Q: What does DFT (LDA) give for the (001) facet of Pd$_3$Ni (space group #15) (film 8.8 angstroms in thickness) (remark: doubtful: it includes the strain energy of another functional's geometry)?
A: The γ$_{surf}$ is 1.91 J/m².

Q: What does DFT-r2SCAN give for ilmenite-type LiNbO3 (space group R-3)?
A: The atomic volume is 11.1 Å³ per atom.
In experiments on it, the volume is 11.26 Å³/atom (diffraction).

Task: estimate the HSE06@PBE result for the (110) facet of zinc blende ZnO (film 9.8 angstroms in thickness).
Answer: conduction band minimum below the vacuum level 4.81 eV
Measurements on ZnO (P63mc) find an electron affinity of 4.2 eV.

Task: estimate the LAK result for SrCaFe$_4$As$_4$ (space group #65) (remark: doubtful: it includes the strain energy of another functional's geometry).
Answer: energy of mixing ΔE$_{mix}$ (reference states: SrFe$_2$As$_2$ and CaFe$_2$As$_2$, both in space group I4/mmm) 13.07 meV atom⁻¹

Task: estimate the DFT (LDA) result for carbon-site oxygen in TiMo$_3$C$_2$N$_2$ (space group #164) (dopant: O, 25%).
Answer: density of states within about 0.4 eV of the Fermi energy 0.415 states/eV per atom

Task: estimate the DFT-PBEsol result for HfTiN2 (space group P-6m2) (remark: doubtful: it includes the strain energy of another functional's geometry).
Answer: E$_f$ -2.05 eV atom⁻¹

Q: What does DFT-PBEsol give for a neutral indium vacancy defect (site 3 of 3) in BiIn$_3$O$_6$ (space group #146) (30-atom host supercell)?
A: The average nearest-neighbor outward relaxation at the defect site is 0.252 Å and the maximum host-atom displacement Δr$_{max}$ is 0.382 Å.

Task: estimate the PET-OMat-S (machine-learned potential) result for YSc2N3 (space group P-3m1) (remark: without LO-TO splitting).
Answer: top zone-centre optical mode 606 1/cm